Calculated properties

DFT-r2SCAN run on FeRu4Ir7 (#2) finished: net spin moment = 0.00 μB per atom
DFT-r2SCAN run on FeRu3Al4 (#139) finished: net spin moment = 0.00 μB per atom
DFT-r2SCAN run on Gd3BiRu4O14 (#166) finished: net spin moment = 0.00 μB per atom
r2SCAN+U run on melilite-type Ba2FeGe2O7 finished: net spin moment = 0.00 μB per atom
r2SCAN+rVV10 run on USbSe (P4/nmm) finished: net spin moment = 0.93 μB per atom [expt.: saturation moment per atom 0.56 μB (5 K, spontaneous moment from easy-axis magnetisation)]
r2SCAN+U run on NaCaUBr6 (#163) finished: net spin moment = 0.33 μB per atom
DFT-r2SCAN run on Ba2Cu2PuS5 (#12) finished: net spin moment = 0.00 μB per atom
DFT-r2SCAN run on EuIrP (P213) finished: net spin moment = 2.28 μB per atom
r2SCAN+rVV10 run on Cs3TlPu2Cl9 (#12) finished: net spin moment = 0.73 μB per atom
DFT-r2SCAN run on LiGdSe2 (#166) finished: net spin moment = 0.00 μB per atom
DFT-r2SCAN run on Cs2ScW3O12 (#166) finished: net spin moment = 0.06 μB per atom
DFT-r2SCAN run on CrNpOS2 (#12) finished: net spin moment = 0.80 μB per atom
DFT-r2SCAN run on Y5CuIn4 (#123) finished: net spin moment = 0.00 μB per atom
DFT-r2SCAN run on LaNi2Pt (#166) finished: net spin moment = 0.00 μB per atom
DFT-r2SCAN run on CsCr3Se3 (#176) finished: net spin moment = 0.00 μB per atom
DFT-r2SCAN run on Ce3Pu2O9 (I-4m2) finished: net spin moment = 0.71 μB per atom